Calculated properties

Hg3SnS2Te2 (#156), at 6 gigapascals | r2SCAN | cell parameter a 4.153 Å | c-axis lattice parameter 15.31 Å | volumetric mass density 7.553 g/cm3 | mean NN distance 2.603 Å | mean Hg-site bond distance (CN = 4) 2.601 Å
Sc2S2Se (#71) | r2SCAN | cell parameter a 3.763 Å | unit cell dimension b 5.112 Å | c-axis lattice parameter 11.86 Å | volumetric mass density 3.392 g/cm3 | mean NN distance 2.590 Å
CsCu3SSe (#156) | r2SCAN | cell parameter a 5.314 Å | c-axis lattice parameter 6.986 Å | volumetric mass density 4.225 g/cm3 | mean NN distance 2.415 Å
beta-sodium disulfide, under biaxial strain of +3% in the (0001) plane | PBEsol | cell parameter a 4.590 Å | c-axis lattice parameter 9.905 Å | volumetric mass density 2.023 g/cm3 | mean NN distance 2.543 Å | smallest first-neighbour distance of sulfur 2.157 Å | distance from S to its farthest first-shell neighbor 2.157 Å [expt.: unstrained NaS (β, Li2O2 type, P63/mmc): a = 4.494, c = 10.228 Å (X-ray diffraction), density 2.05 g/cm³]
Zr3C2 (#164), under biaxial strain of -1.5% in the (11-20) plane | r2SCAN | cell parameter a 3.318 Å | c-axis lattice parameter 7.979 Å | volumetric mass density 6.425 g/cm3 | mean NN distance 2.265 Å | smallest first-neighbour distance of carbon 2.240 Å | distance from C to its farthest first-shell neighbor 2.387 Å
NiPtAg2O4 (P2/m), +3% uniaxial strain along [010] | HSE06 | cell parameter a 6.170 Å | unit cell dimension b 3.019 Å | c-axis lattice parameter 6.317 Å | volumetric mass density 8.486 g/cm3 | mean NN distance 2.005 Å | smallest first-neighbour distance of nickel 1.915 Å
BeHg4Se5 (#82), under biaxial strain of +2% in the (001) plane | r2SCAN | cell parameter a 9.583 Å | c-axis lattice parameter 5.824 Å | volumetric mass density 7.490 g/cm3 | mean NN distance 2.468 Å | smallest first-neighbour distance of mercury 2.670 Å | distance from Hg to its farthest first-shell neighbor 2.730 Å
W7Ag (#12) | r2SCAN | cell parameter a 5.506 Å | unit cell dimension b 8.940 Å | c-axis lattice parameter 5.512 Å | volumetric mass density 18.06 g/cm3 | mean NN distance 2.711 Å | cell angle beta (conventional cell) 109.0 °
Na2CsNbO4 (#121), under biaxial strain of -2% in the (001) plane | r2SCAN | cell parameter a 5.887 Å | c-axis lattice parameter 8.116 Å | volumetric mass density 3.964 g/cm3 | mean NN distance 2.109 Å | smallest first-neighbour distance of oxygen 1.854 Å | distance from O to its farthest first-shell neighbor 1.854 Å
sodium bismuth fluoride (#123) | HSE06 | cell parameter a 3.935 Å | c-axis lattice parameter 5.586 Å | volumetric mass density 5.912 g/cm3 | mean NN distance 2.386 Å
ScCuZnAl (#216) | r2SCAN | cell parameter a 6.248 Å | volumetric mass density 5.470 g/cm3 | mean NN distance 2.705 Å
Sc4Zn3CdSn4 (#44) | r2SCAN | cell parameter a 4.622 Å | unit cell dimension b 13.14 Å | c-axis lattice parameter 8.094 Å | volumetric mass density 6.508 g/cm3 | mean NN distance 2.799 Å
RbIn4I5 (#87), under biaxial strain of +1.5% in the (001) plane | HSE06 | cell parameter a 11.43 Å | c-axis lattice parameter 7.100 Å | volumetric mass density 4.223 g/cm3 | mean NN distance 3.502 Å | smallest first-neighbour distance of rubidium 3.550 Å | distance from Rb to its farthest first-shell neighbor 3.734 Å
CsK2As (#225) | HSE06 | cell parameter a 8.329 Å | volumetric mass density 3.288 g/cm3 | mean NN distance 3.607 Å
Pt3SeS3Te2 (P3m1), +2.4% biaxial strain in the (0001) plane | r2SCAN+D3(BJ) | cell parameter a 3.848 Å | c-axis lattice parameter 14.43 Å | volumetric mass density 9.113 g/cm3 | mean NN distance 2.533 Å | smallest first-neighbour distance of tellurium 2.624 Å | distance from Te to its farthest first-shell neighbor 2.625 Å
WMoS3Se (#156) | r2SCAN+D3(BJ) | cell parameter a 3.201 Å | c-axis lattice parameter 12.52 Å | volumetric mass density 6.801 g/cm3 | mean NN distance 2.425 Å | smallest first-neighbour distance of selenium 2.519 Å | distance from Se to its farthest first-shell neighbor 2.519 Å
Li2GeMoN4 (#82), under biaxial strain of +2% in the (001) plane | HSE06 | cell parameter a 4.781 Å | c-axis lattice parameter 8.428 Å | volumetric mass density 4.112 g/cm3 | mean NN distance 1.923 Å | smallest first-neighbour distance of germanium 1.850 Å | distance from Ge to its farthest first-shell neighbor 1.850 Å
SnGeSi4 (#156), -1.6% uniaxial strain parallel to [0001] | r2SCAN | cell parameter a 4.012 Å | c-axis lattice parameter 19.41 Å | volumetric mass density 3.727 g/cm3 | mean NN distance 2.396 Å | smallest first-neighbour distance of silicon 2.325 Å | distance from Si to its farthest first-shell neighbor 2.572 Å
CoTeI (Pmmn), at 2 GPa | r2SCAN+rVV10 | cell parameter a 3.750 Å | unit cell dimension b 5.036 Å | c-axis lattice parameter 7.808 Å | volumetric mass density 7.061 g/cm3 | mean NN distance 2.535 Å | smallest first-neighbour distance of cobalt 2.520 Å
CaAl2Se4 (I422) | r2SCAN | cell parameter a 7.592 Å | c-axis lattice parameter 6.169 Å | volumetric mass density 3.829 g/cm3 | mean NN distance 2.511 Å
sodium gallate (#166), under biaxial strain of +1% in the (0001) plane | r2SCAN | cell parameter a 3.007 Å | c-axis lattice parameter 15.87 Å | volumetric mass density 4.998 g/cm3 | mean NN distance 2.110 Å | smallest first-neighbour distance of sodium 2.361 Å | distance from Na to its farthest first-shell neighbor 2.361 Å [expt.: unstrained NaGaO2 (β-NaFeO2 type, Pna21): density 3.91 g/cm³]
TaB (Cmcm), -0.75% uniaxial strain along [001] | r2SCAN | cell parameter a 3.285 Å | unit cell dimension b 8.697 Å | c-axis lattice parameter 3.132 Å | volumetric mass density 14.24 g/cm3 | mean NN distance 2.133 Å | smallest first-neighbour distance of tantalum 2.389 Å [expt.: TaB (Cmcm): a = 3.28, b = 8.67, c = 3.15 Å (polycrystal, X-ray diffraction, on the paper's own axes); unstrained TaB (orthorhombic, Cmcm): density 14.19 g/cm³ (theoretical density)]
Al6WO12 (#148), at 6 gigapascals | r2SCAN | cell parameter a 8.536 Å | c-axis lattice parameter 7.981 Å | volumetric mass density 5.319 g/cm3 | mean NN distance 1.853 Å | smallest first-neighbour distance of oxygen 1.829 Å | distance from O to its farthest first-shell neighbor 2.001 Å
Ti3C2N (#71) | r2SCAN | cell parameter a 3.035 Å | unit cell dimension b 4.290 Å | c-axis lattice parameter 9.121 Å | volumetric mass density 5.079 g/cm3 | mean NN distance 2.141 Å | mean bond length at the Ti site for 6-fold coordination 2.147 Å
ZrTiFeAl3 (R3m) | r2SCAN (remark: doubtful) | cell parameter a 5.189 Å | c-axis lattice parameter 12.40 Å | volumetric mass density 4.751 g/cm3 | mean NN distance 2.692 Å
Ru2NiAl3 (P4/mmm) | PBEsol | cell parameter a 2.970 Å | c-axis lattice parameter 8.678 Å | volumetric mass density 7.416 g/cm3 | mean NN distance 2.538 Å | mean bond length at the Al site for 14-fold coordination 2.719 Å
TaRuNiCu (#47), under biaxial strain of -2.4% in the (001) plane | r2SCAN | cell parameter a 3.417 Å | unit cell dimension b 3.698 Å | c-axis lattice parameter 4.066 Å | volumetric mass density 13.07 g/cm3 | mean NN distance 2.517 Å | smallest first-neighbour distance of copper 2.517 Å
LiNaMoO4 (#82) | r2SCAN | cell parameter a 5.225 Å | c-axis lattice parameter 8.180 Å | volumetric mass density 2.823 g/cm3 | mean NN distance 1.879 Å
ZrCuSn (#186) | r2SCAN | cell parameter a 4.454 Å | c-axis lattice parameter 6.557 Å | volumetric mass density 8.062 g/cm3 | mean NN distance 2.691 Å | smallest first-neighbour distance of copper 2.614 Å | distance from Cu to its farthest first-shell neighbor 2.844 Å
LaYCu2S4 (#164) | r2SCAN | cell parameter a 4.252 Å | c-axis lattice parameter 14.07 Å | volumetric mass density 3.642 g/cm3 | mean NN distance 2.291 Å | smallest first-neighbour distance of yttrium 2.788 Å | distance from Y to its farthest first-shell neighbor 2.788 Å
PdAuIn2 (#123) | r2SCAN | cell parameter a 3.364 Å | c-axis lattice parameter 6.612 Å | volumetric mass density 11.83 g/cm3 | mean NN distance 2.876 Å | smallest first-neighbour distance of palladium 2.854 Å | distance from Pd to its farthest first-shell neighbor 2.854 Å
Ca2N2F (#15) | r2SCAN | cell parameter a 12.48 Å | unit cell dimension b 4.069 Å | c-axis lattice parameter 6.130 Å | volumetric mass density 2.860 g/cm3 | mean NN distance 1.908 Å | cell angle beta (conventional cell) 108.5 °